Calculated properties

* orthorhombic SnPN3 (Amm2): DFT-LDA volume 13.7 Å³ per atom
* beta-Sn3N4 (P63/m): DFT-LDA volume 16.2 Å³ per atom
* monoclinic InAl3As4 (P2/m), at a pressure of 5 GPa: GGA-PBEsol volume 18.4 Å³ per atom
* TiNiSn (Amm2): SevenNet-l3i5 (machine-learned potential) volume 17.2 Å³ per atom; vs measured: TiNiSn (F-43m): volume = 17.44 Å³/atom (diffraction)
* trigonal Sn6C5Ge (P3m1), at a pressure of 8 GPa: PBE+D3 volume 17.0 Å³ per atom
* orthorhombic ZrTa2Si6 (C222): GGA-PBE volume 15.3 Å³ per atom
* W3Ta3Co7 (R3m): GGA-PBEsol volume 12.8 Å³ per atom
* C11b CuZr2: DFT-LDA volume 18.2 Å³ per atom; vs measured: volume = 19.33 Å³/atom (diffraction)
* Sr2NiTeO6 (I4/m): GGA-PBEsol volume 12.3 Å³ per atom; vs measured: Sr2NiTeO6 (C2/m): volume = 12.33 Å³/atom (diffraction)
* VCoSi (F-43m): GGA-PBE volume 13.3 Å³ per atom; vs measured: VCoSi (Pnma): volume = 12.23 Å³/atom (293 K, diffraction)
* hcp Cu, at a pressure of 3 GPa: PET-OMAD-S (machine-learned potential) volume 11.1 Å³ per atom; vs measured: Cu (Fm-3m) at ambient pressure: volume = 11.58 Å³/atom (diffraction)
* CdHgSe2 (R3m): GGA-PBEsol volume 28.6 Å³ per atom